Simulation summary

formula  symmetry  case  theory  remark  result  experimental value
Hf2TaB4N  No. 194  -  r2SCAN meta-GGA  -  theoretical band gap E_g 0.0 eV  -
PbLa2S4  I-42d  -  r2SCAN meta-GGA  -  B_0 68 GPa  -
Li2Ga  No. 63  -  GGA-PBE  -  theoretical band gap E_g 0.0 eV  -
hexagonal BN  -  -  vdW-DF-cx  -  theoretical band gap E_g 4.1 eV  band gap = 5.97 eV (hexagonal, single crystal)
Li6TeO6  No. 148  no spin  GGA-PBE  -  volume per atom 11 Å3/atom  Li6TeO6 (R-3): volume = 9.69 Å³/atom (diffraction)
HfO(OH)Cl  No. 12  -  HSE06 hybrid DFT  -  volume per atom 15 Å3/atom  -
KYGeS4  P21  -  an optimally tuned hybrid with spin-orbit coupling  -  theoretical band gap E_g 4.3 eV  band gap = 3.15 eV
Cs2Mg(TeO3)2  No. 166  -  r2SCAN meta-GGA  -  volume per atom 19 Å3/atom  -
SrMg2P2  No. 164  -  GGA-PBE  -  mass per unit volume 2.81 g/cm³; decomposition energy ΔE_d (compound minus competing phases) -175 meV per atom; cohesive energy per atom 3.31 eV/atom  -
PbF2  No. 129  -  r2SCAN meta-GGA  -  mass per unit volume 8.69 g/cm³; decomposition energy ΔE_d (compound minus competing phases) 27 meV per atom; cohesive energy per atom 4.03 eV/atom  PbF2 (phase not stated): density = 8.44 g/cm³ (298 K), cohesive energy = 244.2 kcal/mol
chalcopyrite CuBSe2  No. 122  compare: mixture  BEEF-vdW  -  formation energy calculated with the BEEF-vdW functional -0.090 eV/atom; BEEF-vdW ensemble standard deviation of the formation energy 0.057 eV/atom; ensemble error estimate for the energy with respect to the mixture of competing phases 20 meV per atom; proportion of ensemble members predicting it to be more stable than the competing-phase mixture 0.0 %  -
Sr2MnReO6  No. 139  -  r2SCAN meta-GGA  -  decomposition energy ΔE_d (compound minus competing phases) 10 meV per atom; electronic density of states at the Fermi level N(E_F) 0.34 per eV per atom  -
GaMo4Se8  No. 44  -  GGA-PBE  -  magnetic moment 0.1 Bohr magnetons per atom  -
Be4B  P4/nmm  -  GGA-PBE  -  volume per atom 8 Å3/atom  volume = 8.00 Å³/atom (diffraction)
Ti2BeP  Pmn21  -  r2SCAN meta-GGA  -  volume per atom 13 Å3/atom  -
RbLiCl2  Cmcm  -  r2SCAN0  -  volume per atom 27 Å3/atom  -
CuTaNbSe4  P2/m  -  r2SCAN+rVV10  -  mass per unit volume 8.05 g/cm³; decomposition energy ΔE_d (compound minus competing phases) 39 meV per atom; cohesive energy per atom 5.10 eV/atom; electronic density of states at the Fermi level N(E_F) 0.43 per eV per atom  -
RhGeTe  P21/c  -  r2SCAN meta-GGA  -  volume per atom 20 Å3/atom  -
Lu2MnS4 thiospinel  -  -  GGA-PBE  -  mass per unit volume 5.44 g/cm³; decomposition energy ΔE_d (compound minus competing phases) 13 meV per atom; cohesive energy per atom 5.11 eV/atom  density = 5.44 g/cm³ (spinel)
BiCdO2I  P4mm  -  r2SCAN+rVV10  -  mass per unit volume 7.02 g/cm³; cohesive energy per atom 3.38 eV/atom  -
CdPd3S4  No. 223  -  r2SCAN meta-GGA  -  mass per unit volume 6.37 g/cm³; cohesive energy per atom 3.58 eV/atom; electronic density of states at the Fermi level N(E_F) 0.07 per eV per atom  -
KY(SO4)2  No. 5  -  r2SCAN meta-GGA  without LO-TO splitting  highest-frequency Γ mode without LO–TO splitting 1301 cm⁻¹  -
VMo3  No. 225  -  r2SCAN meta-GGA  -  mass per unit volume 9.38 g/cm³; decomposition energy ΔE_d (compound minus competing phases) -52 meV per atom; cohesive energy per atom 5.49 eV/atom; electronic density of states at the Fermi level N(E_F) 0.50 per eV per atom  -
CoNbCl6  No. 43  -  GGA-PBE  -  magnetic moment 0.2 Bohr magnetons per atom  -